[DFT-r2SCAN] In2S4Zn [Ama2, No. 40]: computed band gap = 1.80 eV [lab value: In2S4Zn (hexagonal, P63mc): band gap 2.5 eV (powder, 300 K, UV-Vis diffuse reflectance)]
[LAK] Pb3HgSe4 [R-3m]: mean electron effective mass = 0.24 electron masses
[DFT-PBEsol] ScSi4Sn3 [Pm-3m, No. 221]: volume = 21.8 Å³ per atom
[revPBE+D3(BJ)] CsNaCl2 [Cmcm]: hole mass (harmonic mean over directions) = 1.786 m_e
[DFT-PBE] BaSnO2S [P4/mmm], at 6 GPa (remark: doubtful): density of states within about 0.2 eV of the Fermi level = 0.062 states/eV per atom
[rVV10] WSeTe [Cm], +1.6% biaxial strain in the (001) plane, other dimensions held: computed smallest direct gap = 0.809 eV
[GLLB-SC] ordered PbS0.5Se0.5 [C2/m, No. 12]: computed band gap = 0.85 eV [lab value: PbS0.5Se0.5 (alloy, Fm-3m): band gap 0.33 eV (300 K)]
[rSCAN] O8Si3Ti [P-4m2, No. 115], with the lattice vectors of GeSi3O8: hole mass (harmonic mean over directions) = 1.510 m_e
[DFT-PBE] Al3Cu2Rh [Fmm2, No. 42]: density of states within about 0.2 eV of the Fermi level = 0.390 states/eV per atom
[revPBE] Au2H6Li [P321, No. 150] (remark: doubtful: it includes the strain energy of another functional's geometry): formation energy = 0.21 eV per atom
[optB88-vdW] α-SnO [P4/nmm], +2.4% biaxial strain in the (001) plane, other dimensions held (remark: doubtful: the pseudopotential, basis or grid may have caused an error; without LO-TO splitting): highest zone-center phonon frequency = 396 cm⁻¹
[HSE06@PBE] C2PbSi [P6_3mc, No. 186]: computed band gap = 1.50 eV
[DFT-PBEsol] O8Si2SnZr [I-4m2, No. 119], with the lattice vectors of SnGeSi2O8: static dielectric constant = 12.1
[DFT-PBEsol] ordered Mg0.75Cd0.25O [Pm-3m, No. 221], biaxially strained by +1% in the (110) plane: static dielectric constant = 19.7
[GFN1-xTB (tight binding)] MoS4Se2W2, 2D slab, strained -1.5% along both in-plane axes: energy relative to the unstrained cell = 5.398 meV/atom, mean in-plane stress, positive in tension = -1.950 N/m
[DFT-PBEsol] AsAuCs2F6 [Fm-3m, No. 225]: density = 5.854 g/cm³, mean distance to the nearest neighbour = 2.320 Å, lattice constant a = 9.043 Å, mean distance from the F site to its 2 nearest neighbours = 2.261 Å